Compound & Symmetry & System & Functional & Remark & Result & measured \\
\hline
Eu2SeTe & P4/mmm & - & DFT (PBE) & - & magnetic moment 3.50 μB/atom & - \\
Ti$_2$NbVSi$_3$Pd & Pmmm & superlattice period 2 + 2 & PET-OMAD-S (machine-learned potential) & - & volume 14.1 Å³/atom & - \\
NaLiSb$_2$Se$_4$ & P2$_1$/m & superlattice period 2 + 2 & MACE-MPA-0 (machine-learned potential) & - & formation energy from the elements -0.63 eV/atom & - \\
ferroelectric LiTaO$_3$ & - & - & vdW-DF-C09 & - & volume 10.6 Å³/atom & volume 10.56 Å³/atom (diffraction) \\
smithsonite (ZnCO$_3$) & - & - & DFT (PBEsol) & - & m$_e$* 0.68 m_e & - \\
GeBrI & - & two-dimensional crystal, 180°-twisted bilayer, I-on-Ge stacking & HSE06 hybrid DFT & - & calculated minimum direct energy gap 2.975 eV & - \\
Cd$_2$MnNiO$_4$ & P3m1 & superlattice period 1 + 1 & MACE-MPA-0 (machine-learned potential) & not the ground state & volume 15.0 Å³/atom & - \\
paraelectric LiNbO3 & R-3c & - & DFT (PBE) & - & a 5.223 angstrom; unit-cell parameter c 13.79 angstrom; mass per unit volume 4.521 g/cc; average nearest-neighbor distance 1.988 angstrom; average distance from Nb to its 6 nearest neighbors 1.996 angstrom & a = 5.138, c = 13.499 Å (diffraction); LiNbO3 (trigonal, R3c): density 4.64 g/cm³ (X-ray density) \\